Computed values

crystal	symmetry	system	functional	remark	theoretical band gap [eV]	expt.
ordered ScPt₅Sb₀.₅As₀.₅	No. 139	-	LDA (VWN)	-	0.00	-
CuBiO2	C2/m	(010) surface, 5.4 Å film	HISS	-	2.60	-
Cu₂YAs₂	No. 164	(112̄0) slab, film 4.0 angstroms in thickness	LDA	-	0.00	-
AgUCsSe₃	No. 63	(110) slab, film 8.1 angstroms in thickness	GGA-PBEsol	-	0.00	-
FeB-type TiSi	Pnma	(110) surface, 9.5 Å film	MGGAC	-	0.00	bulk TiSi (Pnma): band gap 0 eV (metallic, no gap)
InSiS₃	No. 162	-	HSE06+D3	-	2.35	-
Sr2YSbO6	R-3	-	HISS	-	6.82	-
MgZr2Pt	P4mm	(110) surface, 4.7 Å film	HSE	-	0.00	-
SnPdRh₂	No. 139	-	mBEEF	-	0.00	-
Ga₃In₃SeTe₅	No. 8	sheet, 1-layer slab	HISS	-	2.30	-
Ga₃NP₂	No. 44	(010) slab, film 16.4 angstroms in thickness	mBEEF	-	0.78	-
CdO	No. 194	(112̄0) slab, film 9.6 angstroms in thickness	r²SCAN	-	0.55	CdO (Fm-3m): optical gap 2.3 eV (undoped)
TlCsTeSe₂	No. 12	(010) slab, film 8.1 angstroms in thickness	MS1	-	0.36	-
ScHfP2	R-3m	(10-10) surface, 10.6 Å film	r2SCAN+SOC	-	0.00	-
GeC	No. 187	(112̄0) slab, film 8.0 angstroms in thickness	HISS	-	0.00	-
MnNaCs₂H₆	No. 164	(112̄0) slab, film 9.3 angstroms in thickness	GGA-PBEsol	-	0.00	-
ordered GeSe₀.₂₅Te₀.₇₅	No. 6	-	GW (G0W0 from HSE06)	doubtful	0.26	-
Al2Se2S3	C2/m	-	rev-vdW-DF2	-	1.23	-
triclinic NbS₃	-	sheet, 1-layer slab	HSE06+D3	-	1.34	bulk NbS3 (P-1): band gap 1.0 eV (photoconduction edge)
ordered Sr₂Si₀.₅Ge₀.₅O₄	No. 7	-	sX-LDA	-	5.49	-
Al₂InBAs₄	No. 160	(112̄0) slab, film 7.9 angstroms in thickness	HSE	-	1.47	-
ordered BiAl₀.₂₅Ga₀.₇₅O₃	No. 3	-	GGA-PBEsol	-	1.93	-
Si8P7N	Cm	-	HSE	-	0.71	-
NiPd₂Sb₆	No. 162	(101̄0) slab, film 5.7 angstroms in thickness	r²SCAN	-	0.00	-